AlSiTe3 (R-3) was studied in rev-vdW-DF2, where its computed band gap equals 1.12 eV. Within r2SCAN, Pt3Ge2 (Cmcm, No. 63) is found to have an average volume per atom of 16.2 Å³ per atom. Measurements on Pt3Ge2 (Pnma) find a volume of 15.83 Å³/atom (diffraction). Al2Re4Nb3 (I4/mmm, No. 139) (spin-orbit: if heavy) was studied in the Boltzmann equation for a metal (on r²SCAN's electron-phonon coupling, with PBEsol's spin-orbit correction), where its r2SCAN electron-phonon resistivity at room temperature, SOC-corrected where applicable equals 33.51 μΩ cm, its phonon-limited resistivity at room temperature along the most conductive direction (r2SCAN, with any spin-orbit correction) equals 25.35 μΩ cm, its maximum-to-minimum directional resistivity ratio from r2SCAN with any spin-orbit coupling correction equals 3.70, its electronic mean free path ℓ at room temperature from r²SCAN, with any spin–orbit coupling correction included equals 6.8 nm, its Drude relaxation time at room temperature equals 13.2 fs and its r2SCAN resistivity of a square wire of width 8 nm at room temperature, including any spin-orbit correction equals 40.8 μΩ cm. B1 yttrium nitride was studied in TASK, where its computed min. direct gap minus E_g (TASK mGGA) equals 0.42 eV. Within r2SCAN, SnSc3N (Pm-3m, No. 221) is found to have a magnetic moment per atom of 0.00 μB per atom. Within r2SCAN, NiSmH3 (Cmcm, No. 63) is found to have a crystal density of 7.10 g/cm³, a ΔE vs. competing phases of 19 meV per atom and a DOS at the Fermi level of 0.16 per eV per atom. NbAc3O7 (Cmm2, No. 35) was studied in r2SCAN, where its rigidity modulus equals 60 GPa and its elastic modulus equals 156 GPa. Tl3TeO6 (R3, No. 146) was studied in r2SCAN, where its average volume per atom equals 16.3 Å³ per atom. NiCa3Li2O6 (C2/m, No. 12) was studied in r2SCAN, where its magnetic moment per atom equals 0.00 μB per atom. zinc-blende indium phosphide was studied in HSE06+D3, where its computed smallest direct band-gap energy E_g,dir equals 1.59 eV, its crystal density equals 4.89 g/cm³ and its ΔE vs. competing phases equals -197 meV per atom. In the lab, InP (F-43m) shows a band gap of 1.35 eV (cubic (-43m)) and a density of 4.81 g/cm³ (cubic, 300 K). Li3Ti4O8 (Pmm2) was studied in r2SCAN, where its formation energy from the elements equals -2.96 eV/atom. Within r2SCAN, Be2CaGe2 (P4/nmm, No. 129) is found to have an average volume per atom of 15.8 Å³ per atom. In the lab, it shows a volume of 16.03 Å³/atom (diffraction). Within r²SCAN+U+rVV10, VTaO5 (P2_1/c, No. 14) is found to have a static dielectric constant ε_0 of 29.2. Within r²SCAN+rVV10, CdCs2GeTe4 (Pca2_1, No. 29) (temperature: 300) is found to have a τ_4ph⁻¹/τ_tot⁻¹ for heat-carrying modes (r2SCAN-BTE, T = 300 K) of 21.6 % and a r2SCAN BTE mean free path Λ_50 at 50% thermal conductivity accumulation at room temperature of 8.3 nm. A (10-17)-oriented surface of Ti5GeN4 (P6_3/mmc, No. 194) was studied in r2SCAN, where its surface energy σ equals 2.09 J m-2. Within HSE06, Rh3CrO6 (Pc, No. 7) is found to have a computed band gap of 2.89 eV. Ba3Tb4O9 (P21) (temperature: 300) was studied in Boltzmann equation in r²SCAN, where its Tr(κ_L)/3 at room temperature from DFT (r2SCAN) and the Boltzmann transport equation equals 1.20 W m⁻¹ K⁻¹, its lowest principal lattice thermal conductivity at room temperature from the phonon Boltzmann equation with r2SCAN force constants equals 1.10 W m⁻¹ K⁻¹, its κ_ph anisotropy ratio (max/min, 300 K, r2SCAN-BTE) equals 1.16, its average frequency-normalised phonon broadening at room temperature at the r2SCAN level equals 7.1 % and its r2SCAN coherence fraction κ_C/(κ_P + κ_C) at room temperature equals 49 %. Within r2SCAN, Ba2CdSbO6 (Fm-3m) is found to have a bulk elastic modulus of 98 GPa. rock-salt indium monotelluride was studied in PBEsol, where its rigidity modulus equals 17 GPa and its elastic modulus equals 45 GPa. Within PBEsol, W3B2 (Immm, No. 71) is found to have a crystal density of 16.48 g/cm³, a ΔE vs. competing phases of 105 meV per atom and a DOS at the Fermi level of 0.37 per eV per atom. Sc2MnGeO6 (R3, No. 146) was studied in r²SCAN+U, where its magnetic moment per atom equals 0.00 μB per atom. Within r2SCAN, Nb2ScO (P4/nmm, No. 129) is found to have a magnetic moment per atom of 0.00 μB per atom. A (10-13)-oriented surface of AlGe2Si2As (P3m1, No. 156) was studied in r2SCAN (remark: may be polar), where its surface energy σ equals 1.27 J m-2. Te5S (C2, No. 5) (temperature: 300) was studied in r²SCAN+rVV10, where its maximum directional lattice thermal conductivity at room temperature from the Boltzmann transport equation with r2SCAN equals 1.81 W m⁻¹ K⁻¹, its Tr(κ_L)/3 of the isotopically pure material at room temperature (BTE, r2SCAN functional) equals 1.30 W m⁻¹ K⁻¹, its τ_4ph⁻¹/τ_tot⁻¹ for heat-carrying modes (r2SCAN-BTE, T = 300 K) equals 7.7 %, its r2SCAN BTE mean free path Λ_50 at 50% thermal conductivity accumulation at room temperature equals 21.5 nm, its lattice thermal conductivity along the a axis at room temperature from the Boltzmann transport equation with r2SCAN equals 1.22 W m⁻¹ K⁻¹ and its b-axis lattice thermal conductivity at room temperature from the Boltzmann transport equation with r2SCAN equals 0.84 W m⁻¹ K⁻¹. Within PBEsol, Ga3Li (P4_2/mnm, No. 136) is found to have a magnetic moment per atom of 0.00 μB per atom. Within r2SCAN, Y3S4 (Pm-3m, No. 221) is found to have a magnetic moment per atom of 0.00 μB per atom. Within DD-r²SCANH with spin-orbit coupling, Cs2TiSnW2O8(AsO4)2 (P1) is found to have a bandgap difference (lowest direct − fundamental, DD-r2SCANH) of 0.01 eV. Within r2SCAN, a (150)-oriented surface of Ta3SiC (Cmcm, No. 63) is found to have a surface energy σ of 2.41 J m-2. Within Boltzmann equation in r²SCAN+U, VOF (Pnma) (temperature: 300) is found to have a mean phonon Γ/ω (r2SCAN+U, 300 K) of 1.0 % and a coherence fraction κ_C/κ_L at room temperature (r2SCAN+U, BTE) of 1.56 %. Within r2SCAN, TaHfN2 (R-3m, No. 166) is found to have an energy width ΔE of the transparent range above the lowest plasmon resonance of 0.00 eV, a width of the spectral range with hyperbolic behavior of 0.00 eV, a chroma C* of 3, a CIELAB lightness of 94, a colour coordinate a* of 1 and a b* (yellowness/blueness) of 3. Within r²SCAN+U, MoCu2PbO6 (Pbca, No. 61) is found to have a rigidity modulus of 28 GPa and an elastic modulus of 70 GPa. Within r2SCAN, Fe3Ta2HfSb3 (Imm2, No. 44) is found to have an average volume per atom of 17.8 Å³ per atom.